{"formula": "tetragonal Ca₃Zn₂Ga", "sg": "No. 123", "xc": "r²SCAN+SOC", "mean atomic volume [A^3/atom]": 24.3}
{"formula": "tetragonal AgCuAsO₄", "sg": "No. 82", "xc": "SevenNet-0 (machine-learned potential)", "mean atomic volume [A^3/atom]": 14.6}
{"formula": "triclinic CsLiTeBrCl₅", "sg": "No. 1", "xc": "DFT-LDA", "mean atomic volume [A^3/atom]": 30.7}
{"formula": "orthorhombic SiO₂ (silica)", "sg": "No. 20", "case": "+3% uniaxial strain along [001]", "lab value": "unstrained SiO2 (C2221): volume = 15.08 Å³/atom (diffraction)", "xc": "non-SCC DFTB (tight binding)", "mean atomic volume [A^3/atom]": 14.3}
{"formula": "ReMo2S4SeTe", "sg": "Cm", "xc": "rVV10", "mean atomic volume [A^3/atom]": 20.2}
{"formula": "orthorhombic Cu₂GeS₃ (copper germanium sulfide)", "sg": "No. 44", "case": "-2.25% uniaxial strain along [010]", "xc": "r²SCAN+SOC", "mean atomic volume [A^3/atom]": 18.1}
{"formula": "SrPdMg", "sg": "P-6m2", "xc": "r²SCAN", "mean atomic volume [A^3/atom]": 27.0}
{"formula": "tetragonal ZrGaAl₂", "sg": "No. 139", "xc": "DFT-LDA", "mean atomic volume [A^3/atom]": 16.8}